According to DFT (r2SCAN), Te6ICl2 (Cm, monoclinic) has an electronic contribution to the dielectric constant from r2SCAN of 12.95.

When RbBiS2 (R-3m) is measured, the band gap is 1.36 eV (300 K, thermal gap). According to hybrid DFT (HSE06), RbBiS2 (R-3m) has a calculated E_gap of 2.02 eV.

At the DFT (r2SCAN) level, K2SrWO5 (P4/nmm, tetragonal) shows a calculated E_gap of 3.26 eV.

According to DFT (r2SCAN), Cu2Mg2S3 (R-3m, rhombohedral) has a mass density of 4.03 g/cm³, an energy above the lowest-energy combination of other phases of 45 meV atom⁻¹ and a cohesion energy of 3.87 eV atom⁻¹.

At the DFT (r2SCAN) level, BaCuFeSe3 (C2/m, monoclinic) shows a mass density of 5.46 g/cm³, an energy above the lowest-energy combination of other phases of -25 meV atom⁻¹ and a cohesion energy of 4.09 eV atom⁻¹.

At the DFT (r2SCAN) level, Li2HgSn (F-43m, cubic) shows a mass density of 7.16 g/cm³, a cohesion energy of 2.07 eV atom⁻¹ and a DOS at the Fermi level of 0.07 per eV per atom.

At the DFT (r2SCAN) level, Ba2BiAcO6 (Fm-3m, cubic) shows a mass density of 7.41 g/cm³, an energy above the lowest-energy combination of other phases of 50 meV atom⁻¹ and a cohesion energy of 5.20 eV atom⁻¹.

According to r2SCAN+rVV10, CsLaTe2 (R-3m, rhombohedral) has a modulus of rigidity of 15 GPa and an elastic modulus (E) of 39 GPa.

At the DFT (PBE) level, KBiO2 (C2/c) shows a formation energy of -1.37 eV atom⁻¹.

According to DFT (r2SCAN), CsAg3O2 (P-3m1) has a volume per atom of 25.3 A^3/atom.

According to DFT (r2SCAN), Mn6CoZnC2 (Fm-3m) has a mass density of 6.49 g/cm³, a cohesion energy of 4.12 eV atom⁻¹ and a DOS at the Fermi level of 0.57 per eV per atom.

At the DFT (r2SCAN) level, Pd2As (P63/mmc) shows a formation energy of -0.22 eV atom⁻¹.